First-principles data

Q: What does r2SCAN give for SrBaO4 (space group C2/m)?
A: The formation energy is -2.08 eV per atom.

Task: estimate the HSE06 result for CaLaRu₂Sn₂ (space group P4mm).
Answer: volume 24.4 Å³ per atom

Q: What does r²SCAN+D3(BJ) give for InGa₆Sb₅As₂ (space group R3m)?
A: The density of states within about 0.4 eV of the Fermi level is 0.042 states/eV per atom.

Q: What does SOGGA11 give for Hg2ZnSeTe2 (space group Imm2)?
A: The hole mass (harmonic mean over directions) is 0.124 m_e.

Q: What does optB88-vdW give for MnSiO₃ (space group R-3) (on the lattice of MnGeO3)?
A: The computed smallest direct gap is 2.376 eV.

Q: What does r²SCAN+rVV10 give for YCuNiGe₂ (space group I-4m2)?
A: The density of states within about 0.2 eV of the Fermi level is 0.372 states/eV per atom.

Task: estimate the r2SCAN result for BeCuF₄ (space group P2₁/c) (remark: doubtful: two programs disagree under PBEsol).
Answer: electron effective mass 7.77 electron masses

Q: What does r2SCAN give for In₄N₃As (space group Pmm2)?
A: The density is 6.585 g/cm³, the mean distance to the nearest neighbour is 2.234 Å, the lattice constant a is 3.694 Å, the lattice constant b is 7.533 Å, the lattice constant c is 5.222 Å and the mean distance from the In site to its first shell of neighbours is 2.200 Å.

Task: estimate the r2SCAN result for TiNbCo₄Al₂ (space group Pmm2).
Answer: lattice constant a 3.661 Å, lattice constant b 3.860 Å, lattice constant c 7.187 Å, density 7.039 g/cm³ and mean distance to the nearest neighbour 2.482 Å

Q: What does HSE12s give for YMn₂GeSi (space group I4mm)?
A: The density of states within about 0.2 eV of the Fermi level is 0.249 states/eV per atom, the spin polarisation near the Fermi level is -31.18 % and the largest spin moment on one atom is 4.312 μB.

Task: estimate the HSEsol+SOC result for Ta₂Ga (space group P6₃/mmc).
Answer: density of states within about 0.2 eV of the Fermi level 0.526 states/eV per atom

Task: estimate the PBEsol+SOC result for Sc₂MnRu₂Sn (space group P-3m1).
Answer: magnetic moment 0.47 μB per atom

Q: What does r2SCAN give for TiNbMoPt (space group F-43m)?
A: The volume is 16.1 Å³ per atom.

Q: What does MACE-MPA-0+D3(BJ) (machine-learned potential) give for RbK₄AuAs₂ (space group R-3m) (remark: without LO-TO splitting)?
A: The highest zone-center phonon is 197 cm⁻¹.

Q: What does HSE06 give for IrTeS₂ (space group C2/m)?
A: The density of states within about 0.4 eV of the Fermi level is 0.230 states/eV per atom.

Task: estimate the BEEF-vdW result for ordered In₀.₅Ga₀.₂₅Al₀.₂₅As (space group P-4m2) (remark: without LO-TO splitting).
Answer: highest zone-center phonon 340 cm⁻¹

Task: estimate the PBEsol result for CsRbHgTe (space group I-4m2).
Answer: mean electronic relative permittivity 6.572, long-wavelength refractive index (mean over directions) 2.564 and birefringence (extraordinary less ordinary index) -0.001

Q: What does PBEsol give for MgSiO3 (space group R3c) (remark: without LO-TO splitting)?
A: The highest zone-center phonon is 832 cm⁻¹.
Experiment gives MgSiO3 (R-3) a highest zone-centre phonon of 802 cm⁻¹ (powder, 293 K, Raman spectroscopy).

Q: What does r²SCAN+D3(BJ)-ATM give for Zr₃NbV₄Ge₄ (space group I4mm)?
A: The volume is 16.3 Å³ per atom.

Q: What does PBEsol give for BeCd₄S₅ (space group I-4)?
A: The elastic Debye temperature is 266.6 K.

Q: What does r2SCAN give for PtCu₃Ag₂ (space group P-3m1) (on the lattice of NiCu3Ag2)?
A: The density of states within about 0.2 eV of the Fermi level is 0.302 states/eV per atom.

Task: estimate the MACE-MPA-0 (machine-learned potential) result for Mo2CuB2 (space group Immm).
Answer: formation energy -0.29 eV per atom

Task: estimate the vdW-DF3-opt2 result for FeGaGe (space group F-43m).
Answer: lowest optical phonon at the zone centre (negative if imaginary) 186.2 cm⁻¹

Q: What does PET-OMAD-S (machine-learned potential) give for ScCu₄Cd (space group F-43m) (remark: without LO-TO splitting)?
A: The highest zone-center phonon is 306 cm⁻¹.

Q: What does PBEsol give for Nb3AuN (space group Pm-3m)?
A: The bulk modulus is 238 GPa.

Task: estimate the TASK result for half-Heusler TiCoAs (at 4 GPa).
Answer: computed smallest direct gap 2.434 eV

Task: estimate the PET-MAD-S 1.6 (machine-learned potential) result for BaCd₂AgGe (space group I4mm).
Answer: formation energy -0.38 eV per atom

Q: What does r2SCAN give for MgCuNiAl (space group F-43m)?
A: The density is 5.479 g/cm³, the mean distance to the nearest neighbour is 2.575 Å, the lattice constant a is 5.947 Å and the mean distance from the Cu site to its 8 nearest neighbours is 2.575 Å.

Q: What does r2SCAN give for 2H-ZnS?
A: The computed band gap is 2.78 eV.
In the lab, ZnS (P63mc) shows a band gap of 3.91 eV (2H, 2 K, gap at Gamma).

Task: estimate the PBEsol result for VRu₂Zn (space group Fm-3m) (at 10 GPa).
Answer: density of states within about 0.2 eV of the Fermi level 0.902 states/eV per atom and mean Fermi velocity 3.286 10⁵ m/s

Q: What does SevenNet-l3i5 (machine-learned potential) give for TiMo₇ (space group P4/mmm)?
A: The lowest optical phonon at the zone centre (negative if imaginary) is 89.08 cm⁻¹.

Q: What does HSE06 give for Cs₃Rb₂CuSb₂ (space group R-3m) (+4.5% shear strain between [0001] and [11-20])?
A: The computed smallest direct gap is 1.879 eV.